Within LDA, hexagonal magnesium oxide [P63mc] (on the lattice of ZnO) is found to have a calculated band-gap energy of 3.10 eV. As measured, unstrained MgO (Fm-3m) has a band gap of 7.8 eV.
A freestanding sheet of NbWMoS6 was studied in LDA, where its density of electronic states g(E) within roughly 0.2 eV on either side of the Fermi level equals 0.364 states/eV per atom.
Ba2TiNbO6 [P4/mmm] was studied in SevenNet-l3i5 (machine-learned potential), where its E_f equals -2.93 eV per atom.
Within LDA, wurtzite cadmium telluride [P63mc] (-3% biaxial strain in the (0001) plane) is found to have a directionally averaged hole effective mass (harmonic mean) of 0.156 mₑ, a ΔE vs. the undeformed cell of 14.98 meV atom⁻¹ and a half-trace of the in-plane stress tensor (compression negative) of -2.442 GPa. Measurements on unstrained CdTe (F-43m) find a hole mass of 0.72 m_e.